Calculated properties

1. tetragonal GeO₂, +5.4% shear strain between [001] and [100]: r²SCAN lowest optical phonon at the zone centre (negative if imaginary) 164.3 cm⁻¹, mean electronic relative permittivity 4.019, long-wavelength refractive index (mean over directions) 2.005; vs experiment: unstrained GeO2 (P42/mnm): electronic permittivity = 4.4 (along c); unstrained GeO2 (crystalline, 6-coordinated Ge, P42/mnm): refractive index = 2.016 (at 589 nm, mean over crystal directions if anisotropic)
2. TiIrPtAu [Pmmm]: r2SCAN+SOC calculated band gap 0.00 eV
3. Ba₉TeSe₂ [C2/m, no. 12]: GGA-PBEsol volume 51.5 Å³/atom
4. SrAl₂Te₄ [I422, no. 97]: r²SCAN volume 33.9 Å³/atom
5. LaY₂InN [P4/mmm, no. 123]: r²SCAN density of states within about 0.4 eV of the Fermi level 0.419 states/eV per atom, shear modulus (Hill average) 57.70 GPa, Young's modulus (Hill average) 140.6 GPa, highest zone-centre vibration of the computed cell 369.2 cm⁻¹, Poisson's ratio (Hill average) 0.218, longitudinal speed of sound in a polycrystal 5.095 km/s
6. WB2 [Pmmn]: MACE-MPA-0 (machine-learned potential) volume 9.7 Å³/atom; vs experiment: WB2 (P6/mmm): volume = 8.03 Å³/atom (diffraction)
7. Y₄PdZn [P4/mmm, no. 123]: HSE volume 26.5 Å³/atom
8. Ag₂InBiCl₆ [R3, no. 146]: GGA-PBEsol hole mass (harmonic mean over directions) 1.159 m_e, shear modulus (Hill average) 3.91 GPa, Young's modulus (Hill average) 11.24 GPa, elastic constant C11 35.62 GPa, elastic constant C12 28.52 GPa
9. Be₃Hg₂ZnS₆ [P3m1, no. 156], -2.4% biaxial strain in the (0001) plane: sX-LDA volume 17.7 Å³/atom
10. 1T-NbTe₂: HSEsol calculated band gap 0.00 eV; vs experiment: NbTe2 (C2/m): band gap = 0 eV (a metal, no gap)
11. Sr₃Hf₂PbO₉ [P3̄m1, no. 164]: r²SCAN mean electron effective mass 0.53 m_e
12. Au2Sn3In [P-6m2]: SevenNet-l3i5 (machine-learned potential) lowest optical phonon at the zone centre (negative if imaginary) 11.47 cm⁻¹
13. NbTa2MoB4 [Amm2]: MS-PBEl density of states within about 0.2 eV of the Fermi level 0.300 states/eV per atom
14. ordered Rb₀.₅Na₂.₅P [P3m1, no. 156]: GGA-PBEsol volume 26.5 Å³/atom
15. InGa₃Al₂P₄As₂ [Cm, no. 8]: vdW-DF3-opt1 mean electron effective mass 0.09 m_e
16. ordered GaSe₀.₅S₀.₅ [P3m1, no. 156]: r2SCAN+D3(BJ) lowest optical phonon at the zone centre (negative if imaginary) 20.19 cm⁻¹
17. ZrTaSeTe₃ [P3m1, no. 156], +0.5% biaxial strain in the (0001) plane: DFT-LDA calculated band gap 0.00 eV
18. BeZn₃Se₄ [Pm, no. 6]: r²SCAN volume 21.3 Å³/atom
19. HgP₂ [Pna2₁, no. 33], -0.75% uniaxial strain along [001]: DD-PBE0+SOC calculated smallest direct gap 1.754 eV
20. NbPO5 [P4/nmm]: GGA-PBEsol calculated band gap 3.28 eV
21. Cs2ZnF5 [P4/mmm], +2% biaxial strain in the (001) plane: MS-PBEl energy relative to the unstrained cell 0.656 meV/atom, mean in-plane stress, positive in tension 0.438 GPa
22. Al₃B₂As₄Sb [R3m, no. 160]: r²SCAN density 4.272 g/cm³, mean distance to the nearest neighbour 2.274 Å, lattice constant a 3.837 Å, lattice constant c 47.93 Å, mean distance from the Al site to its 4 nearest neighbours 2.457 Å
23. TaGaP [P4/nmm]: r²SCAN density of states within about 0.2 eV of the Fermi level 0.346 states/eV per atom
24. Al₂InSe₂S₂ [Cm, no. 8]: r²SCAN volume 20.6 Å³/atom